DFT results

* ordered Ge0.5Si0.5O2 (P-421m): PET-OMAD-S (machine-learned potential) volume 9 Å³/atom
* In2NSb (P3m1): r²SCAN volume 23 Å³/atom
* SnNb2Ca2Ge (Cmcm), -0.5% axial strain in the [010] direction: SevenNet-l3i5 (machine-learned potential) volume 23 Å³/atom
* In5AsSb4 (R3m): revTPSS volume 34 Å³/atom
* SrNa2Se2 (P-3m1), -2% isotropic strain within the (11-20) plane: MACE-MPA-0+D3(BJ) (machine-learned potential) volume 26 Å³/atom
* AgPd4Mo (Pmmm), +2.4% isotropic strain within the (010) plane: optPBE-vdW volume 16 Å³/atom
* Co3NiCu2 (P4mm), +1% biaxial strain in the (001) plane: EAM (force field) volume 11 Å³/atom
* Au3AlSbBi (P21/m): PET-MAD-S 1.6 (machine-learned potential) (remark: doubtful: it relaxed to a cell whose proportions differ from the given one's by over 8%) volume 23 Å³/atom
* ordered Ta0.5Nb0.5Pd3 (P21/m), 8 GPa: PET-MAD-S 1.6 (machine-learned potential) volume 15 Å³/atom
* AuPdSi4 (P4/mmm): PBEsol volume 17 Å³/atom
* WHf4CN4 (I4mm): r²SCAN volume 11 Å³/atom
* SnSr3S (Pm-3m): PBEsol volume 35 Å³/atom
* Ni7Mo (Fm-3m): MACE-MPA-0 (machine-learned potential) volume 11 Å³/atom
* In2AgAu2Pt (R3m), 3 GPa: PBEsol volume 20 Å³/atom
* wurtz-stannite CdCu2SiS4, 2.5 GPa: r²SCAN volume 19 Å³/atom [experimental value: CdCu2SiS4 (Pmn21) at ambient pressure: volume 19.24 Å³/atom (diffraction)]
* Sc4Pt2CoNi (R-3m), at 8 GPa: PBEsol volume 15 Å³/atom
* Sr4As2ClBr (Cmmm), 62% unlike-species pairs, P2/m ordering: HSE06 volume 31 Å³/atom
* NiAs-type ZrTe (P63/mmc): SCAN volume 24 Å³/atom [experimental value: volume 22.75 Å³/atom (diffraction)]
* InCuAgTe3 (Cm): PBEsol volume 30 Å³/atom
* AlGa4In3As8 (Pm), +2% isotropic strain within the (010) plane: PBEsol volume 25 Å³/atom
* NaBrF6 (R-3m): r²SCAN volume 15 Å³/atom
* Zr2SnSrO6 (R3): MACE-MPA-0 (machine-learned potential) volume 16 Å³/atom
* C22H12S4 (P-1): HSE06+D3 volume 11 Å³/atom [experimental value: volume 10.92 Å³/atom (93 K, diffraction)]
* wurtzite-derived beta-GaCuO2, -2.4% isotropic strain within the (010) plane: MACE-MPA-0 (machine-learned potential) volume 12 Å³/atom [experimental value: unstrained GaCuO2 (Pna21): volume 11.90 Å³/atom (293 K, diffraction)]